Computed values

According to PET-OMAD-S (machine-learned potential), OsSe2 [Pa-3] has a cell volume per atom of 17 Å³ per atom. Experimentally, it has a volume of 17.52 Å³/atom (diffraction).